compound, symmetry, case, method, remark, highest zone-center phonon frequency [cm-1], lab value
Nb2PtAl3, Cmmm, -, GGA-PBEsol, without LO-TO splitting, 340, -
AgInSn, No. 131, -, HSE, without LO-TO splitting, 146, -
ZnIn3AsS4, No. 1, -, HISS, without LO-TO splitting, 339, -
alpha-PbO, P4/nmm, -, r2SCAN+rVV10, without LO-TO splitting, 421, -
Zn2Pb2Bi3As, No. 5, -, GGA-PBEsol, without LO-TO splitting, 235, -
MoP2, No. 227, -, PET-MAD-S 1.6 (machine-learned potential), without LO-TO splitting, 515, -
scheelite-type CaMoO4, I41/a, -, HSE, without LO-TO splitting, 927, "highest zone-centre phonon = 880 cm⁻¹ (scheelite, powder, Raman)"
BaHOCl, No. 186, -, GGA-PBEsol, without LO-TO splitting, 3640, -
ordered AlP0.25As0.75, No. 160, at 4 GPa, r²SCAN, without LO-TO splitting, 464, -
Nb6PdGa, Pm-3, -, PET-OMat-S (machine-learned potential), without LO-TO splitting, 247, -
MgY3S, No. 221, -, MACE-MPA-0 (machine-learned potential), without LO-TO splitting, 367, -
AgZnVO4, No. 82, -, SevenNet-0 (machine-learned potential), without LO-TO splitting, 800, -
CoNiFe, Imm2, -, r²SCAN, without LO-TO splitting, 273, -
TiW2Al2, No. 127, -, HSE, without LO-TO splitting, 534, -
Rb2LiYF6, Fm-3m, -, r²SCAN, without LO-TO splitting, 487, -
Fe2AlSi, P4/mmm, -2.4% biaxial strain in the (100) plane, DFT-LDA, without LO-TO splitting, 435, -
W2IrRu, No. 139, using the W2IrCo cell parameters, GGA-PBEsol, without LO-TO splitting, 238, -
ordered Sn0.25Ge0.75Te2, No. 81, -, PET-MAD-S 1.6 (machine-learned potential), doubtful: it relaxed to a cell whose proportions differ from the given one's by over 8%; without LO-TO splitting, 251, -
Co2Pt2IrAl, No. 99, using the Co2Pt2NiAl cell parameters, MACE-MPA-0 (machine-learned potential), without LO-TO splitting, 323, -
Hf2TiGeC4, P3m1, -, GGA-PBEsol, without LO-TO splitting, 749, -
In2Al2GaN4As, Imm2, -, GGA-PBEsol, without LO-TO splitting, 667, -
RbHS, Cmcm, -, GGA-PBEsol, without LO-TO splitting, 2535, -
Li4HgN2, R-3m, -, GGA-PBEsol, without LO-TO splitting, 645, -
epsilon-Ti2N, No. 136, +0.75% [110] uniaxial strain, HSE, without LO-TO splitting, 660, -
Ca2Zn3O5, No. 166, -, PET-MAD-S 1.6 (machine-learned potential), without LO-TO splitting, 608, -
Ti3N4, Pnma, -, PET-OMat-S (machine-learned potential), without LO-TO splitting, 762, -
HgCdC4N4S4, No. 82, "+3% [100] uniaxial strain, lateral dimensions fixed", GGA-PBEsol, without LO-TO splitting, 2161, unstrained HgCdC4N4S4 (I-4): highest zone-centre phonon = 2120 cm⁻¹ (FTIR absorption)
LiInP, No. 164, -, PET-OMat-S (machine-learned potential), without LO-TO splitting, 357, -
Mg6Ga3Si2Ge, C2, -0.8% biaxial strain in the (001) plane, r²SCAN, without LO-TO splitting, 349, -
SrSnSe2, No. 166, -, BEEF-vdW, without LO-TO splitting, 141, -
PtIrSi, No. 129, -, MACE-MPA-0 (machine-learned potential), without LO-TO splitting, 475, -
Cu2InCoSe4, No. 121, -, PET-OMat-S (machine-learned potential), without LO-TO splitting, 252, -